DFT results

| Compound | Space group | System | Theory | Remark | Calculated band gap [eV] | measured |
|---|---|---|---|---|---|---|
| GaAl4As5 | R3m | +2.4% uniaxial strain along [0001], other dimensions held | mBJ | - | 1.97 | - |
| Pd5In3 | Pbam | - | PBE | - | 0.00 | - |
| 4H-silicon carbide | P6_3mc | - | PBE | - | 2.23 | band gap 3.2 eV (4H, indirect) |
| shandite-type Ni3Sn2S2 | R-3m | +2% biaxial strain in the (11-20) plane | PBEsol | - | 0.00 | unstrained Ni3Sn2S2 (R-3m): band gap 0 eV (metallic, no gap) |
| HfZr2TiO8 | Pm | - | HSE06 | - | 5.01 | - |
| C5HfN8 | I-4 | - | PBE | - | 1.10 | - |
| NbMoV2O8 | Pmmm | +1.6% biaxial strain in the (001) plane | vdW-DF-cx | - | 0.00 | - |
| Sn3SiSe8 | P-3m1 | -1.5% biaxial strain in the (0001) plane | HSE06@PBE | doubtful: the step to a band edge, which was taken from another method's bands, may not hold here | 0.84 | - |
| Pb3ZrTi2O9 | P4mm | - | HSE06 | - | 3.14 | - |
| SrTiO3 (STO) | R3m | - | HSEsol | - | 3.35 | SrTiO3 (cubic perovskite, Pm-3m): band gap 3.2 eV |
| Te (tellurium) | P3_221 | - | GW (G0W0@PBE) | - | 1.21 | Te (trigonal): band gap 0.33 eV (thermal gap) |
| SrCaAsI | Pmm2 | on the lattice of SrCaPI | HSE06+D3(BJ)+SOC | - | 1.47 | - |
| Na2HfMoO6 | R3 | +1.5% uniaxial strain along [1-100] | PBE | - | 1.55 | - |
| SnO2 | P3221 | - | mBJ | - | 3.69 | SnO2 (phase not stated): band gap 3.6 eV (bulk, approximate) |
| Cs2MnSe2 | Ibam | - | WC | - | 1.17 | - |
| SnIn2Te4 | I-4m2 | - | r²SCAN | - | 0.00 | - |
| AgNiP | Pnma | - | LDA | - | 0.00 | - |
| zinc-blende SnGe | - | at 4.5 GPa | PBEsol | - | 0.00 | - |
| BSb (boron antimonide) | Fmm2 | - | mBJ | - | 0.00 | - |
| cubic double perovskite BYNO | - | +1.5% biaxial strain in the (110) plane | GW (G0W0@PBE) | - | 4.23 | unstrained Ba2YNbO6 (Fm-3m): band gap 3.8 eV (powder, diffuse reflectance) |
| ReWS2Se2 | P3m1 | at 6 GPa | PBE | - | 0.00 | - |
| NaO (sodium peroxide) | P-62m | - | r²SCAN | - | 2.46 | - |
| metacinnabar (mercury sulfide) | - | on the lattice of CdS | BLYP | - | 0.00 | HgS (F-43m): optical gap 0.54 eV (film, absorption edge from transmission and reflection) |
| Cd6ZnSTe6 | Cm | +0.5% biaxial strain in the (100) plane | HSE06@PBE | - | 1.41 | - |
| Mg3ZnO4 | Pm-3m | at 10 GPa | HSE06@PBE | - | 4.59 | - |
| In2GaAl3N6 | Cm | -0.8% uniaxial strain along [010] | PBE0@PBE | - | 3.29 | - |
| Al2PI | P-6m2 | on the lattice of Al2PBr | vdW-DF-cx | - | 0.00 | - |
| CsNaSe | P4/nmm | - | GW (G0W0@PBE) | - | 3.22 | - |
| Pb2Ge2SeTe3 | Pmmm | - | PBEsol | - | 0.00 | - |
| Cs2AuInBr6 | Pmn21 | - | r2SCAN+rVV10 | - | 0.82 | - |
| Cu2NiSe3 | P-6m2 | at 3 GPa | HSE06 | - | 0.00 | - |
| Ga4Se3S | R3m | +1.6% biaxial strain in the (0001) plane | GW (G0W0@PBE) | - | 1.39 | - |